Compound, Space group, System, Method, Remark, Result, observed
LaBiO2S, "I4mm, No. 107", -, PBEsol, -, lowest q = 0 optical phonon frequency ν_opt (minus sign if imaginary) 76.15 1/cm, -
ordered Hg0.5Cd0.5Se, "Pmc21, No. 26", -, PET-OMat-S (machine-learned potential), without LO-TO splitting, ω_max(Γ) 175 1/cm, -
2H-ZnS, -, -1.6% strain applied along the [11-20] axis, optB88-vdW, -, mean atomic volume 20.4 Å^3/atom, unstrained ZnS (P63mc): volume = 19.81 Å³/atom (diffraction)
CuC2N3, "Cmcm, No. 63", "(010) in-plane biaxial strain of +2%, no out-of-plane cell relaxation", HISS, -, theoretical band gap Eg 4.42 eV, -
ordered TiSi0.5Ge0.5, "Amm2, No. 38", -, PET-OMAD-S (machine-learned potential), -, mean atomic volume 15.1 Å^3/atom, -
ordered Hf0.25Zr0.5Ti0.25O2, "P-42m, No. 111", (100) in-plane biaxial strain of +0.5%, HSE06, -, theoretical smallest direct gap 5.121 eV, -
TiIr2, "Cmmm, No. 65", -, HSE06, without LO-TO splitting, ω_max(Γ) 322 1/cm, -
Ag2SnS2Te, "Cmc21, No. 36", -, HSE06, -, theoretical band gap Eg 1.19 eV, -
BaBi2O4, C2/m, -1.2% biaxial strain in the (100) plane, HSE06+D3(BJ), -, lowest q = 0 optical phonon frequency ν_opt (minus sign if imaginary) 42.47 1/cm, -
K2Li2PtO4, C2/m, +0.5% uniaxial strain along [001], DSH, -, theoretical band gap Eg 4.83 eV, -
ordered LiBa0.5Ca0.5Sb0.75As0.25, "Cm, No. 8", -, PBEsol, doubtful: it relaxed to a cell whose proportions differ from the given one's by over 8%, theoretical band gap Eg 0.30 eV, -
La4In3Ga, R-3m, -, r2SCAN+SOC, -, mean atomic volume 29.9 Å^3/atom, -
ZrAlB4, Pmmm, 1 + 1 superlattice, MS-PBEl, -, heat of formation -0.46 eV per atom, -
Cu2SiSe3, "Cc, No. 9", -, PET-OMat-S (machine-learned potential), without LO-TO splitting, ω_max(Γ) 409 1/cm, -
W2HfMoS8, "P3m1, No. 156", -, rVV10, -, theoretical band gap Eg 0.00 eV, -
Y2La2O, "P4/mmm, No. 123", -, PBEsol, -, ρ_calc 6.359 g/cm3; average nearest-neighbor distance 2.645 Å; a-axis length 4.763 Å; cell length c 5.430 Å; average first-shell bond length around the La site 3.414 Å, -
HfRuAl2, "F-43m, No. 216", at the lattice parameters of TiRuAl2, vdW-DF-cx, -, theoretical smallest direct gap 0.266 eV, -
ordered Cd0.75Hg0.25S0.5Te0.5, "P3m1, No. 156", -, HSE06, -, theoretical smallest direct gap 0.231 eV, -
Sn2As2STe4, P-3m1, -, rVV10, -, lowest q = 0 optical phonon frequency ν_opt (minus sign if imaginary) -47.69 1/cm, -
Ta2W2Cu, "I4/mmm, No. 139", -, MACE-MPA-0 (machine-learned potential), -, bulk modulus B 231 GPa, -
ordered Sr0.5Ca0.5Ag, "Fm-3m, No. 225", -, r2SCAN, -, DOS near EF (about ±0.2 eV) 0.755 states/eV per atom; mean carrier speed at the Fermi energy 6.027 10⁵ m/s; direction-averaged Drude plasma frequency 5.704 eV; orientation-averaged ρλ product 10.95 10⁻¹⁶ Ω m², -
Ru2CoAl4, "R-3m, No. 166", -, HSE06, -, mean atomic volume 14.0 Å^3/atom, -
Sn2GePb5, "Pm, No. 6", -, PBEsol, -, ρ_calc 7.513 g/cm3; average nearest-neighbor distance 2.810 Å; a-axis length 8.173 Å; unit cell dimension b 4.695 Å; cell length c 8.219 Å; cell angle beta (conventional cell) 109.4 degrees, -
Ge6S3Se2Te, C2/m, -, r2SCAN, -, ρ_calc 4.959 g/cm3; average nearest-neighbor distance 2.558 Å; a-axis length 17.39 Å; unit cell dimension b 3.885 Å; cell length c 8.257 Å; cell angle beta (conventional cell) 101.0 degrees, -
ScIn2Ga2N5, Imm2, -, B1WC, -, theoretical smallest direct gap 1.924 eV, -
GaAl3N3Sb, "Amm2, No. 38", -, rSCAN, -, DOS near EF (about ±0.2 eV) 0.137 states/eV per atom, -
Hf2As2Se, P-3m1, -, rSCAN, -, DOS near EF (about ±0.2 eV) 0.018 states/eV per atom, -
Zr3S2Se4, "R3, No. 146", -1% strain applied along the [0001] axis, r2SCAN+D3(BJ), -, mean atomic volume 24.4 Å^3/atom, -
ordered Sr2Zn0.5Cd0.5Bi2, "Cm, No. 8", (001) in-plane biaxial strain of +3.6%, MACE-MPA-0 (machine-learned potential), -, mean atomic volume 36.0 Å^3/atom, -
HgGa4Bi4Se, "R3m, No. 160", -, r2SCAN, -, ρ_calc 7.318 g/cm3; average nearest-neighbor distance 2.685 Å; a-axis length 4.485 Å; cell length c 54.48 Å; average Bi-site bond length (4 nearest neighbors) 2.751 Å, -
ordered Sr0.5Ca0.5SnO3, "Imm2, No. 44", -, HSE06, -, theoretical smallest direct gap 3.802 eV, -
SrO, "P63/mmc, No. 194", -, MACE-MPA-0 (machine-learned potential), -, mean atomic volume 17.5 Å^3/atom, "SrO (Fm-3m): volume = 17.19 Å³/atom (298 K, diffraction)"